- CaCu2S2 (space group P-3m1): mBEEF formation energy -1.02 eV per atom
- trigonal Ti<sub>2</sub>HfS<sub>5</sub>Se (space group P3m1, #156): rVV10 formation energy -1.45 eV per atom
- hexagonal AgPd (space group P-6m2, #187): r²SCAN formation energy -0.07 eV per atom
- monoclinic Al<sub>2</sub>GaZn<sub>2</sub> (space group P2/m, #10): GGA-PBEsol (remark: doubtful: it relaxed to a cell whose proportions differ from the given one's by over 8%) formation energy 0.10 eV per atom
- monoclinic In<sub>6</sub>Cd<sub>2</sub>ZnY<sub>3</sub> (space group C2/m, #12): r²SCAN formation energy -0.49 eV per atom
- monoclinic HgMnCl<sub>2</sub> (space group C2/m, #12): SevenNet-0 (machine-learned potential) (remark: doubtful: it relaxed to a cell whose proportions differ from the given one's by over 8%) formation energy -0.89 eV per atom
- hexagonal Ga<sub>2</sub>Al<sub>3</sub>ZnCa<sub>3</sub> (space group P-62m, #189): LDA (remark: doubtful: it includes the strain energy of another functional's geometry) formation energy -0.42 eV per atom
- orthorhombic Al<sub>2</sub>SrO<sub>4</sub> (space group Pnma, #62): rMS-RPBEl (remark: doubtful: it includes the strain energy of another functional's geometry) formation energy -2.73 eV per atom [experiment: Al2SrO4 (P21): formation enthalpy -2325 kJ/mol (298 K, Barin's thermochemical tables)]
- rhombohedral W<sub>2</sub>TaB<sub>6</sub> (space group R-3m, #166): RPA@r2SCAN formation energy -0.27 eV per atom
- trigonal Sn<sub>2</sub>TeMoS<sub>8</sub> (space group P3m1, #156): HSE (remark: doubtful: it includes the strain energy of another functional's geometry) formation energy -0.05 eV per atom
- monoclinic KRbFrH<sub>3</sub> (space group C2/m, #12): GGA-PBEsol formation energy -0.16 eV per atom
- monoclinic Ga<sub>2</sub>In<sub>2</sub>AsP<sub>2</sub>Sb (space group P2, #3): rVV10 (remark: doubtful: it includes the strain energy of another functional's geometry) formation energy -0.17 eV per atom
- cubic RhRuHf<sub>2</sub> (space group Fm-3m, #225): MS-PBEl formation energy -0.85 eV per atom
- rhombohedral Mo<sub>4</sub>Se<sub>3</sub> (space group R-3m, #166): LDA formation energy 0.09 eV per atom
- SrMoO4 (space group P21/m): LDA (remark: doubtful: it includes the strain energy of another functional's geometry) formation energy -2.81 eV per atom [experiment: SrMoO4 (I41/a): formation enthalpy -1561.1 kJ/mol, or -2.6966 eV/atom (298 K)]
- monoclinic Sn<sub>2</sub>CaSrTeS<sub>3</sub> (space group Pm, #6): rev-vdW-DF2 formation energy -1.25 eV per atom
- tetragonal ordered Sn<sub>0.375</sub>Si<sub>0.625</sub> (space group I-42m, #121): SevenNet-0 (machine-learned potential) formation energy 0.14 eV per atom
- hexagonal BeNaSb (space group P6<sub>3</sub>/mmc, #194): BEEF-vdW formation energy -0.15 eV per atom
- orthorhombic Zn<sub>3</sub>Ag<sub>3</sub>Au<sub>3</sub>Zr<sub>2</sub>Hf (space group Imm2, #44): PET-OMat-S (machine-learned potential) formation energy -0.31 eV per atom
- orthorhombic B<sub>5</sub>N<sub>3</sub>Sb<sub>2</sub> (space group Imm2, #44): HSE (remark: doubtful: it includes the strain energy of another functional's geometry) formation energy 0.05 eV per atom
- Li2YRhO4 (space group P2/m): WC (remark: doubtful: it includes the strain energy of another functional's geometry) formation energy -2.09 eV per atom
- rhombohedral AlIn<sub>3</sub>As<sub>3</sub>Sb (space group R3m, #160): MS0 formation energy -0.26 eV per atom
- monoclinic Be<sub>2</sub>Si<sub>2</sub>PAs<sub>3</sub> (space group C2, #5): r2SCAN+D4 formation energy -0.34 eV per atom
- monoclinic AgKRbP (space group P2<sub>1</sub>/m, #11): LDA formation energy -0.37 eV per atom
- AgAl3As2Te2 (space group P-4m2): r²SCAN formation energy -0.50 eV per atom
- tetragonal AlZn<sub>2</sub>Ti<sub>3</sub> (space group P4/mmm, #123): r²SCAN formation energy -0.30 eV per atom
- SnSiGe2 (space group Pmn21): PET-OMat-S (machine-learned potential) formation energy 0.07 eV per atom
- cubic Ir<sub>6</sub>Hf<sub>2</sub>C (space group Fm-3m, #225): vdW-DF-cx (remark: doubtful: it includes the strain energy of another functional's geometry) formation energy -0.67 eV per atom
- monoclinic CdSbO<sub>2</sub>I (space group P2<sub>1</sub>/m, #11): HSE formation energy -1.09 eV per atom
- Al2Se5 (space group I4/m): PET-MAD-S 1.6 (machine-learned potential) formation energy -0.67 eV per atom
- orthorhombic In<sub>5</sub>N<sub>2</sub>PAs<sub>2</sub> (space group Imm2, #44): WC (remark: doubtful: it includes the strain energy of another functional's geometry) formation energy -0.06 eV per atom
- tetragonal TaCsAs<sub>2</sub> (space group I-42d, #122): LDA formation energy -0.16 eV per atom